First-principles data

With PBEsol, we obtain for Co3HoB2 [P6/mmm, no. 191] (remark: 4f moments left out) a net moment of 0.0 μB/atom. In the lab, it shows a saturation moment per atom of 1.627 μB (magnetization at 4.2 K up to 7 T).
Calculations on Cd2PI [I-42d] with r²SCAN+rVV10 yield a net moment of 0.0 μB/atom.
Calculations on CaC7 [Cmmm] with r2SCAN yield a net moment of 0.0 μB/atom.
With r2SCAN, we obtain for Pd5Si3 [Pbam] a net moment of 0.0 μB/atom.
With r2SCAN, we obtain for InIr6HfB [P4/nmm, no. 129] a net moment of 0.0 μB/atom.
With r²SCAN+rVV10, we obtain for RaSnS3 [P63/mmc] a net moment of 0.0 μB/atom.
With r2SCAN, we obtain for ZrSc2N3 [P-3m1, no. 164] a net moment of 0.0 μB/atom.
With r²SCAN+rVV10, we obtain for Sn2Se3 [P-3m1] a net moment of 0.0 μB/atom.
Calculations on YLaCS [R3m, no. 160] with HSE06 yield a net moment of 0.0 μB/atom.
Calculations on SnGa2MgO6 [R3, no. 146] with HSE06 yield a net moment of 0.0 μB/atom.
With r2SCAN, we obtain for Cs4RbSiBiAs2 [P2_1/m, no. 11] a net moment of 0.0 μB/atom.
Calculations on Na7CN2 [P4/mmm] with r2SCAN yield a net moment of 0.0 μB/atom.